Within DFT-PBEsol, Ag in Fm-3m (+1.5% biaxial strain in the (001) plane, other dimensions held) is found to have a mean nearest-neighbour (NN) spacing of 2.887 Å, a minimum distance from Ag to its nearest neighbors of 2.887 Å and a first-shell Ag bond distance (max.) of 2.909 Å.
CsCl-type ScRu (biaxially strained by +0.5% in the (001) plane) was studied in DFT-PBEsol, where its basal-plane ρλ equals 6.414 10⁻¹⁶ Ω m², its c-axis resistivity scaling figure of merit (ρ_0λ) equals 6.300 10⁻¹⁶ Ω m², its ΔE vs. the undeformed cell equals 0.662 meV per atom and its avg. in-plane stress (+ = tension) equals 1.356 GPa.
ordered Ta0.5Nb0.5Ru in #123 was studied in MACE-MPA-0 (machine-learned potential), where its G_VRH equals 65.35 GPa, its E_VRH equals 177.0 GPa, its C11 equals 324.1 GPa, its C12 equals 121.7 GPa, its C13 equals 143.0 GPa and its C33 equals 360.4 GPa.
Within DFT-PBEsol, HfPtSi in #216 (+2.4% biaxial strain in (001), no Poisson relaxation) is found to have a reciprocal of the direction-averaged inverse hole effective mass of 0.396 m₀, a ΔE vs. the undeformed cell of 23.43 meV per atom and an avg. in-plane stress (+ = tension) of 8.216 GPa.
CoMoSi4 in #123 was studied in MACE-MPA-0 (machine-learned potential), where its B_0 equals 237 GPa.
NbRh in #123 was studied in PET-OMAD-S (machine-learned potential), where its G_VRH equals 75.53 GPa, its E_VRH equals 203.1 GPa, its C11 equals 353.1 GPa, its C12 equals 99.19 GPa, its C13 equals 180.9 GPa and its C33 equals 349.5 GPa.
zinc blende ZnSe in #216 was studied in DFT-HSE06, where its calculated minimum direct band gap equals 2.513 eV. Experiment gives ZnSe (F-43m) a band gap of 2.67 eV (zincblende).
Within DFT-PBEsol, BN in #187 is found to have a volume of 6 A^3/atom. In the lab, BN (F-43m) shows a volume of 5.91 Å³/atom (diffraction).
NaTl-type LiCd in Fd-3m was studied in WC, where its calculated band gap E_g equals 0.0 eV.
Within DFT-PBEsol, Cs3KI4 in Pm-3m is found to have a reciprocal of the direction-averaged inverse hole effective mass of 1.074 m₀, a G_VRH of 4.71 GPa, an E_VRH of 12.28 GPa, a highest Γ-point phonon frequency of the simulation cell of 73.39 1/cm, a KI–CsI mixing energy (Fm-3m endmembers as reference) of 17.46 meV per atom and a Poisson's ratio (Voigt–Reuss–Hill average) of 0.304.
rock salt BaO in #225 was studied in HSE06@PBE, where its calculated band gap E_g equals 3.3 eV. In experiments on it, the band gap is 3.98 eV (NaCl structure, 2 K, direct, at X).
Within PET-OMat-S (machine-learned potential), NbRuRhAl in #99 is found to have a G_VRH of 72.29 GPa, an E_VRH of 194.1 GPa, a C11 of 276.1 GPa, a C12 of 152.4 GPa, a C13 of 180.8 GPa and a C33 of 271.3 GPa.
Within PET-OMAD-S (machine-learned potential), fergusonite LaNbO4 (external pressure of 12 GPa) is found to have a G_VRH of 37.12 GPa, an E_VRH of 103.5 GPa, a Poisson's ratio (Voigt–Reuss–Hill average) of 0.394, a longitudinal acoustic velocity (polycrystalline average) of 5.746 km/s, an aggregate shear-wave velocity V_S of 2.400 km/s and an elastic Debye temperature θ_D of 346.4 K.
Within DFT-PBE, B1 MgO (external pressure of 3 GPa) is found to have a B_0 of 165 GPa. When MgO (periclase, Fm-3m) at ambient pressure is measured, the bulk modulus is 163 GPa.
Within MEAM (force field), hexagonal close-packed Ti (biaxially strained by -2.4% in the (0001) plane) (remark: without LO-TO splitting) is found to have a top zone-centre optical mode of 260 1/cm.
Li3As in P63/mmc was studied in TASK, where its calculated minimum direct band gap equals 3.199 eV.